Computed values

We ran PET-OMAD-S+D3(BJ) (machine-learned potential) on 2H-SnS<sub>2</sub> and found that its cell volume per atom is 21.0 A^3/atom.

When IrCuAl6 in P-6m2 (at 1.5 GPa) is calculated with optB88-vdW, the cell volume per atom is 15.5 A^3/atom.

We ran PBE+D3(BJ) on ZnGeN2 in P-6m2 and found that its ΔH<sub>f</sub> is 0.66 eV atom⁻¹.

We ran DFT (LDA) on Tl<sub>2</sub>Cu<sub>2</sub>SnS<sub>4</sub> in Ibam, #72 (remark: doubtful: it includes the strain energy of another functional's geometry) and found that its ΔH<sub>f</sub> is -0.36 eV atom⁻¹.

We ran rev-vdW-DF2 on HfZrN2 in P4/mmm (-2% uniaxial strain along [100]) and found that its cell volume per atom is 11.7 A^3/atom.

We ran hybrid DFT (HSE06) on ordered Ge<sub>0.75</sub>Si<sub>0.25</sub> in P-6m2, #187 (+2% uniaxial strain along [0001], other dimensions held) and found that its calculated VBM–CBM gap is 0.63 eV.

When ordered K<sub>0.5</sub>Na<sub>0.5</sub>HS in Pm, #6 (-1.5% biaxial strain in the (001) plane, other dimensions held) is calculated with DFT (PBE), the minimum optical phonon frequency ω<sub>min</sub> at the Γ point (imaginary modes negative) is 51.92 cm⁻¹, the direction-averaged optical dielectric constant is 3.012 and the static refractive index n(0) averaged over directions is 1.736.

When ZrSiC2 in P3m1 is calculated with DFT (LDA) (remark: doubtful), the direction-averaged optical dielectric constant is 13.46 and the static refractive index n(0) averaged over directions is 3.668.

When TiCrB in P-62m, #189 is calculated with PET-OMat-S (machine-learned potential), the elastic stiffness constant C<sub>44</sub> is 138.7 GPa, the Poisson's ratio (Hill) is 0.253, the isotropic aggregate V<sub>P</sub> is 8.094 km s⁻¹, the speed of sound (shear waves, polycrystal) is 4.653 km s⁻¹ and the elastic Debye temperature θ<sub>D</sub> is 691.0 K.

When Na<sub>2</sub>FeO<sub>4</sub> in Cmcm, #63 (-0.8% biaxial strain in the (001) plane) is calculated with DFT (PBE), the unit-cell edge length a is 5.856 Å, the lattice parameter b is 9.273 Å, the cell length c is 7.252 Å, the density is 2.797 g cm⁻³, the avg. NN distance r<sub>NN</sub> is 1.857 Å and the min. Fe–1NN distance is 1.643 Å. In the lab, Na2FeO4 (Cmcm) shows a = 5.675, b = 9.349, c = 7.16 Å (powder, diffraction cell quoted from ICSD 50478, on the paper's own axes).

We ran DFT (PBEsol) on Ti2TaNbAl12 in Pmmm (+2% uniaxial strain along [100]) and found that its calculated VBM–CBM gap is 0.00 eV.

When Fe<sub>3</sub>Co<sub>2</sub>Ni in Cmmm, #65 is calculated with DFT (LDA), the near-Fermi-level density of states (DOS, window half-width ≈ 0.2 eV) is 0.902 states/eV per atom, the spin polarization ratio near the Fermi energy is -71.99 % and the largest local magnetic moment (spin contribution) is 2.796 μB.

When Ni3PdSi4 in Pm is calculated with DFT (PBE), the near-Fermi-level density of states (DOS, window half-width ≈ 0.2 eV) is 0.286 states/eV per atom.

We ran DFT (PBE) on wurtzite InP in P63mc (+1.6% uniaxial strain along [1-100]) and found that its cell volume per atom is 26.5 A^3/atom. Measurements on unstrained InP (F-43m) find a volume of 25.03 Å³/atom (diffraction).

We ran DFT (PBEsol) on Y3Sc2Ga3N8 in Cm and found that its ΔH<sub>f</sub> is -1.25 eV atom⁻¹.

We ran GW (G₀W₀@PBE) on LiBS<sub>2</sub> in R3m, #160 and found that its calculated VBM–CBM gap is 2.20 eV.

We ran DFT (LDA) on B<sub>2</sub>NP in R3m, #160 (-0.8% biaxial strain in the (11-20) plane) and found that its minimum optical phonon frequency ω<sub>min</sub> at the Γ point (imaginary modes negative) is 297.1 cm⁻¹.

When Sr<sub>3</sub>HfTi<sub>2</sub>O<sub>9</sub> in P-3m1, #164 (+3% biaxial strain in the (0001) plane, other dimensions held) is calculated with DFT (PBEsol) (remark: without LO-TO splitting), the maximum zone-center phonon frequency (no LO-TO splitting) is 780 cm⁻¹.

We ran SevenNet-0+D3(BJ) (machine-learned potential) on LiBiO<sub>3</sub> in R-3c, #167 (remark: without LO-TO splitting) and found that its maximum zone-center phonon frequency (no LO-TO splitting) is 600 cm⁻¹.

We ran DFT (PBE) on CuAl2-type CrSb<sub>2</sub> (spins alternating (001) planes) and found that its cell volume per atom is 21.4 A^3/atom. Experimentally, CrSb2 (Pnnm) has a volume of 22.59 Å³/atom (diffraction).

We ran DFT (PBE) on thortveitite-type Mg2As2O7 in C2/m and found that its calculated E<sub>g</sub>^dir is 2.821 eV.

When KLaTi<sub>2</sub>O<sub>6</sub> in P4/mmm, #123 is calculated with PBEsol+U (remark: without LO-TO splitting), the maximum zone-center phonon frequency (no LO-TO splitting) is 739 cm⁻¹.

We ran DFT (PBEsol) on ScPb2TaS6 in Fm-3m and found that its cell volume per atom is 22.6 A^3/atom.

When ordered Sn<sub>0.125</sub>Ge<sub>0.875</sub> in R3, #146 is calculated with DFT (PBE), the cell volume per atom is 23.2 A^3/atom.

We ran PW91 on Ni<sub>2</sub>AlAs in Pmc2<sub>1</sub>, #26 (+3% biaxial strain in the (100) plane, other dimensions held) and found that its near-Fermi-level density of states (DOS, window half-width ≈ 0.2 eV) is 0.424 states/eV per atom, its strain-induced change in total energy is 19.84 meV/atom and its ⟨σ<sub>∥</sub>⟩ (tension positive) is 7.195 GPa.

We ran DFT (PBE) on InGaAlSb<sub>3</sub> in Cm, #8 (remark: doubtful: it includes the strain energy of another functional's geometry) and found that its ΔH<sub>f</sub> is -0.15 eV atom⁻¹.

We ran rigid-ion Morse (force field) on TiSiO<sub>4</sub> in Cc, #9 and found that its elastic Debye temperature θ<sub>D</sub> is 520.4 K.

When CePbGa2O6 in R32 (-2.25% uniaxial strain along [0001]) is calculated with DFT (PBE), the average lateral strain is 0.492 %.

We ran DFT (PBEsol) on Pb<sub>2</sub>Nb<sub>2</sub>O<sub>7</sub> in Fd-3m, #227 and found that its cell volume per atom is 13.9 A^3/atom.

We ran PET-OMat-S (machine-learned potential) on AgCu<sub>3</sub>Ni<sub>2</sub>Sn<sub>2</sub> in R3m, #160 and found that its elastic stiffness constant C<sub>44</sub> is 17.38 GPa, its Poisson's ratio (Hill) is 0.427, its isotropic aggregate V<sub>P</sub> is 3.952 km s⁻¹, its speed of sound (shear waves, polycrystal) is 1.407 km s⁻¹ and its elastic Debye temperature θ<sub>D</sub> is 194.4 K.

We ran PBE+D3(BJ) on LuScO<sub>2</sub>Br<sub>2</sub> in P4mm, #99 (remark: without LO-TO splitting) and found that its maximum zone-center phonon frequency (no LO-TO splitting) is 582 cm⁻¹.

We ran DFT (r2SCAN) on ScInGa<sub>2</sub>O<sub>6</sub> in Cm, #8 and found that its calculated E<sub>g</sub>^dir is 2.470 eV.